First-principles data

We ran PBE+D3 on a sheet of CdZnBr4 in No. 12 (1 layer) (remark: doubtful: it includes the strain energy of another functional's geometry) and found that its E_f is -1.00 eV per atom.
We ran DFT-HSE06 on a sheet of alpha-tin monoselenide (2 layers) and found that its conduction band minimum below the vacuum level is 3.37 eV. In the lab, SnSe (orthorhombic (GeS-type, Pnma)) shows an electron affinity of 4.03 eV ((100) face, photoemission plus optical absorption).
When the (001) surface plane of PdSb2 (palladium diantimonide) in No. 15 (15.0 Å film) is calculated with DFT-PBEsol, the work function Φ is 4.55 eV.
We ran MACE-MPA-0+D3(BJ) (machine-learned potential) on a sheet of skippenite (Bi2Se2Te) in R-3m (1 layer) and found that its cleaving energy is 0.39 J/m^2.
We ran DFT-PBE on a neutral W-site vacancy in WSiC2 in No. 186 (32-atom cell, from the pure elements) and found that its E_f is 2.27 eV.
When a neutral Cr-site vacancy in CuCrS2 (copper chromium disulfide) in No. 160 (under +3% of biaxial strain in the (0001) plane, 28-atom cell, from the pure elements) is calculated with DFT-PBEsol, the E_f is 1.83 eV.
When a (0001) film of Mg3Cd (about 10 Å thick) is calculated with WC, the density of states within about 0.2 eV of the Fermi energy is 0.493 states/eV per atom.
We ran PET-OMAD-S (machine-learned potential) on In3Ga4P2As5 in R3m and found that its arithmetic mean of the Voigt and Reuss shear moduli is 30.90 GPa, its Hill-averaged Young's modulus is 79.42 GPa, its elastic stiffness coefficient c11 is 107.9 GPa, its elastic stiffness coefficient c12 is 39.75 GPa, its elastic stiffness coefficient c13 is 34.02 GPa and its elastic stiffness coefficient c33 is 123.4 GPa.